Ag4 Al5 Cu1 (space group P-6m2) ([0001] axis strained uniaxially by -0.75%) was studied in EAM (force field) (remark: doubtful: it relaxed to a cell whose proportions differ from the given one's by over 8%), where its volume per atom equals 16.3 Å^3/atom.
Within MACE-MPA-0 (machine-learned potential), Al1 Mn2 Sb1 (space group P21) is found to have a bulk modulus K of 85 GPa.
Co7 Ru1 (space group Im-3m) was studied in DFT (LDA), where its volume per atom equals 10.7 Å^3/atom.
ordered Ta0.25Nb0.75N (space group P-6m2) (+1% biaxial strain parallel to (10-10)) was studied in DFT-PBEsol, where its density of states N(E) averaged over approximately EF ± 0.2 eV equals 0.193 states/eV per atom, its strain energy equals 4.350 meV atom⁻¹ and its mean in-plane stress (negative in compression) equals 6.737 GPa.
CdZnSSe (space group P3m1) (+2.4% uniaxial strain along [0001]) was studied in DFT-PBEsol, where its minimum optical phonon frequency ω_min at the Γ point (imaginary modes negative) equals 47.59 cm^-1.
Within HSE06@PBE, WS2 (space group P63/mmc) (+3% biaxial strain in the (0001) plane) is found to have a calculated bandgap energy of 1.18 eV. In experiments on unstrained WS2 (2H, P63/mmc), the band gap is 1.4 eV (bulk, indirect).
ordered Hf0.5Zr0.5Ge (space group Pmmn) was studied in MACE-MPA-0 (machine-learned potential) (remark: doubtful), where its volume per atom equals 19.0 Å^3/atom.
O6 Ru1 Sr2 Ti1 (space group P4/mmm) was studied in RPBE, where its calculated bandgap energy equals 0.00 eV.
Within r2SCAN+SOC, Cu3Au-type ZrIr3 is found to have a density of states N(E) averaged over approximately EF ± 0.2 eV of 0.650 states/eV per atom, an avg. Fermi velocity vF of 4.978 10⁵ m/s, a G_VRH of 162.4 GPa, an isotropic Young's modulus in the Voigt–Reuss–Hill (VRH) scheme of 410.1 GPa, a C11 of 436.0 GPa and a C12 of 214.2 GPa.
Within MACE-MPA-0 (machine-learned potential), C1 N2 Nb3 (space group P-3m1) is found to have a ΔHf of -0.81 eV per atom.
zinc(II) sulfate (space group F-43m) was studied in HSE06@PBE, where its calculated lowest direct band-gap energy E_dir equals 6.205 eV.
Within DFT-PBE, a sheet of NbSnTe4 is found to have a density of states N(E) averaged over approximately EF ± 0.2 eV of 0.346 states/eV per atom.
Within BKS (force field), ideal beta-cristobalite silicon(IV) oxide (+2% biaxial strain parallel to (110)) is found to have a strain energy of 11.58 meV atom⁻¹ and a mean in-plane stress (negative in compression) of 5.475 GPa.
3C-carborundum was studied in DFT (LDA), where its G_VRH equals 200.6 GPa, its isotropic Young's modulus in the Voigt–Reuss–Hill (VRH) scheme equals 465.7 GPa, its C11 equals 411.0 GPa, its C12 equals 137.6 GPa and its C44 equals 259.5 GPa. As measured, SiC (F-43m) has a shear modulus of 192 GPa (zinc blende (3C, beta), quoted earlier experiment), a Young's modulus of 448 GPa (3C), a C11 of 390 GPa (cubic), a C12 of 142 GPa (cubic) and a C44 of 236 GPa.
Ag5 Co3 Ru2 (space group P-6m2) was studied in SevenNet-0 (machine-learned potential), where its G_VRH equals 37.39 GPa, its isotropic Young's modulus in the Voigt–Reuss–Hill (VRH) scheme equals 102.5 GPa, its C11 equals 244.4 GPa, its C12 equals 156.2 GPa, its C13 equals 66.75 GPa and its C33 equals 177.8 GPa.
Fe4SeTe3 (space group P4mm) (-1.5% uniaxial strain along [100]) was studied in PBE+D3(BJ), where its density of states N(E) averaged over approximately EF ± 0.2 eV equals 0.661 states/eV per atom, its degree of spin polarisation around EF equals 19.38 %, its largest local spin magnetic moment μ_spin equals 2.027 μ_B, its strain energy equals 0.803 meV atom⁻¹ and its uniaxial tensile stress (negative in compression) equals -0.869 GPa.
Within DFT-r2SCAN, zinc-blende boron antimonide is found to have a volume per atom of 18.1 Å^3/atom.
niobium(IV) sulfide (space group P-3m1) was studied in PBE+D3(BJ), where its minimum optical phonon frequency ω_min at the Γ point (imaginary modes negative) equals 234.2 cm^-1.
Within DFT (LDA), Hg4Se3Te (space group P3m1) is found to have a C44 of 11.88 GPa, a Poisson's ratio from the Hill-averaged bulk and shear moduli of 0.380, a longitudinal wave velocity of the polycrystalline aggregate of 2.958 km s⁻¹, a transverse sound velocity vt of the polycrystalline aggregate of 1.302 km s⁻¹ and a Debye temperature derived from elastic moduli of 141.6 K.
Within MACE-MPA-0 (machine-learned potential), As2 Ni2 Sr1 (space group P4/nmm) is found to have a volume per atom of 17.6 Å^3/atom.
Within DFT-PBE, iron monoboride (space group Pnma) is found to have a DOS(EF) of 0.816 states/eV per atom, a degree of spin polarisation around EF of -79.09 % and a largest local spin magnetic moment μ_spin of 1.178 μ_B. In experiments on FeB (Pnma), the ordered moment is 1.1 μB (for Fe, 4 K, magnetisation).
magnesium tin nitride (space group P3m1) (in the MgGeN2 lattice) was studied in DFT-HSE06, where its calculated lowest direct band-gap energy E_dir equals 1.392 eV. When unstrained MgSnN2 (alloy, Fm-3m) is measured, the band gap is 2.3 eV.
Within DFT-HSE06, Mo1 Se1 Te1 (space group Imm2) (Imm2 ordering, 65% unlike pairs) is found to have a calculated bandgap energy of 1.20 eV.
Ca3Ga2O5Cl2 (space group I4/mmm) (+2% uniaxial strain along [110]) was studied in PBE+D3(BJ), where its strain energy equals 3.353 meV atom⁻¹ and its uniaxial tensile stress (negative in compression) equals 3.907 GPa.